| Compound | Symmetry | Theory | Result | lab value |
|---|---|---|---|---|
| Ca2TiCrO6 | P4/mmm | HSE03 | maximum spin magnetic moment on a single atom 1.724 μB | - |
| wurtzite InSb | - | PBEsol | volume per atom 34.6 Å³/atom | InSb (F-43m): volume 33.85 Å³/atom (diffraction) |